{"compound": "geikielite (magnesium titanate)", "system": "(0001) plane strained biaxially by +2%, remaining dimensions unchanged", "method": "rigid-ion Morse (force field)", "energy relative to the unstrained cell [meV/atom]": 11.39, "mean in-plane stress, positive in tension [GPa]": 8.253}
{"compound": "V4SeTe7", "space_group": "P3m1", "method": "rev-vdW-DF2", "net magnetic moment [μB/atom]": 0.29}
{"compound": "GaAlPSb", "space_group": "Pmm2", "method": "PET-OMAD-S (machine-learned potential)", "remark": "without LO-TO splitting", "highest zone-center phonon frequency [cm-1]": 394}
{"compound": "InGaN2", "space_group": "P3m1", "system": "[0001]–[1-100] shear strain: +2.4%", "method": "LDA", "lowest optical phonon at the zone centre (negative if imaginary) [cm⁻¹]": 105.9}
{"compound": "MgScSe2I", "space_group": "I-4m2", "system": "+2.25% shear strain between [001] and [100]", "method": "GLLB-SC", "computed band gap [eV]": 3.70}
{"compound": "In3GaS4", "space_group": "I-42m", "method": "r²SCAN", "lattice constant a [Å]": 7.859, "lattice constant c [Å]": 6.359, "density [g/cm³]": 4.587, "mean distance to the nearest neighbour [Å]": 2.547}
{"compound": "MgCd2ZnTe4", "space_group": "I-4", "method": "PBE", "remark": "without LO-TO splitting", "highest zone-center phonon frequency [cm-1]": 245}
{"compound": "Co3Pd", "space_group": "Imm2", "system": "-1% uniaxial strain along [100]", "method": "PBEsol", "density of states within about 0.2 eV of the Fermi level [states/eV per atom]": 0.902, "mean Fermi velocity [10⁵ m/s]": 3.353, "spin polarisation near the Fermi level [%]": -69.25, "largest spin moment on one atom [μB]": 1.736, "energy relative to the unstrained cell [meV/atom]": 1.204, "uniaxial stress, positive in tension [GPa]": -3.213}
{"compound": "Hf2SnO6", "space_group": "I4/mmm", "system": "P = 4 GPa", "method": "r²SCAN", "volume [Å³/atom]": 10.6}
{"compound": "Zn5Ga", "space_group": "P-6m2", "system": "uniaxial [1-100] strain of -4.5%, laterally clamped", "method": "PBEsol", "computed band gap [eV]": 0.00}
{"compound": "Ti4GaC2Bi", "space_group": "P-6m2", "system": "[0001] axis strained uniaxially by +1.5%", "method": "r²SCAN", "computed band gap [eV]": 0.00}
{"compound": "pyrochlore cadmium pyroniobate", "system": "using the Cd2Re2O7 cell parameters", "method": "r²SCAN", "computed smallest direct gap [eV]": 3.024}
{"compound": "ferroelectric orthorhombic zirconia", "system": "[010] axis strained uniaxially by -3%", "method": "PBE", "longest distance from Zr to its first shell of neighbours [Å]": 2.290, "mean transverse strain [%]": 0.872}
{"compound": "CsRbCl2", "space_group": "P-3m1", "method": "MACE-MPA-0 (machine-learned potential)", "lowest optical phonon at the zone centre (negative if imaginary) [cm⁻¹]": 41.16}
{"compound": "MoAsI", "space_group": "R3m", "system": "[1-100] axis strained uniaxially by +2%", "method": "PBE+D3(BJ)", "density of states within about 0.2 eV of the Fermi level [states/eV per atom]": 0.243, "mean Fermi velocity [10⁵ m/s]": 3.472, "energy relative to the unstrained cell [meV/atom]": 3.260, "uniaxial stress, positive in tension [GPa]": 2.492}
{"compound": "alpha-LiAlO2", "space_group": "R-3m", "system": "+1.2% biaxial strain in the (0001) plane", "method": "PBEsol", "strain normal to the (0001) plane [%]": -0.299}
{"compound": "LaB2", "space_group": "P6/mmm", "system": "(11-20) plane strained biaxially by -1.5%", "method": "PBEsol", "strain normal to the (11-20) plane [%]": 0.926}
{"compound": "Sc2GaAlN4", "space_group": "P3m1", "method": "PBEsol", "mean electron effective mass [m_e]": 0.33}
{"compound": "CaPtGa", "space_group": "Pnma", "system": "[100] axis strained uniaxially by -2%", "experiment": "unstrained CaPtGa (Pnma): volume 20.14 Å³/atom (diffraction)", "method": "PBEsol", "volume [Å³/atom]": 19.3}
{"compound": "Cu2FeSiTe4", "space_group": "Fmm2", "system": "+1.6% biaxial strain in the (001) plane", "method": "PBE+U", "net magnetic moment [μB/atom]": 0.00}
{"compound": "α-silicon nitride", "system": "(10-10) plane strained biaxially by +2.4%", "experiment": "unstrained Si3N4 (P31c): optical gap 5.6 eV (powder, diffuse reflectance edge)", "method": "HSE06@PBE", "computed smallest direct gap [eV]": 6.071}
{"compound": "AlInGa2Sb4", "space_group": "P222", "method": "optB88-vdW", "remark": "doubtful", "density of states within about 0.2 eV of the Fermi level [states/eV per atom]": 0.412}
{"compound": "fluorite-type cobalt disilicide", "space_group": "Fm-3m", "method": "PET-OMat-S (machine-learned potential)", "lowest optical phonon at the zone centre (negative if imaginary) [cm⁻¹]": 319.7}
{"compound": "tin monoxide", "system": "2D form", "method": "MS2", "ionization energy [eV]": 5.68}
{"compound": "Ru11Rh", "space_group": "Amm2", "system": "(010) plane strained biaxially by +2.4%, remaining dimensions unchanged", "method": "r2SCAN+D3(BJ)", "density of states within about 0.4 eV of the Fermi level [states/eV per atom]": 0.863, "energy relative to the unstrained cell [meV/atom]": 37.97, "mean in-plane stress, positive in tension [GPa]": 17.68}
{"compound": "W4CoAl7", "space_group": "Imm2", "method": "PBE", "volume [Å³/atom]": 14.9}
{"compound": "Ge3C", "space_group": "P2/m", "method": "PET-OMat-S (machine-learned potential)", "remark": "without LO-TO splitting", "highest zone-center phonon frequency [cm-1]": 867}
{"compound": "CoAg", "space_group": "Pm-3m", "method": "SevenNet-l3i5 (machine-learned potential)", "elastic constant C11 [GPa]": 114.1, "elastic constant C12 [GPa]": 160.3, "elastic constant C44 [GPa]": 112.0}
{"compound": "Sn2SSe", "system": "2D form", "method": "LAK", "ionization energy [eV]": 4.45}
{"compound": "MgB2Cl8", "space_group": "P-3m1", "method": "PBEsol+D3", "formation energy [eV/atom]": -1.22}
{"compound": "RuNiCo2", "space_group": "P4/mmm", "method": "LDA", "net magnetic moment [μB/atom]": 0.82}
{"compound": "InGa3S4", "space_group": "P3m1", "method": "rVV10", "bulk modulus [GPa]": 34}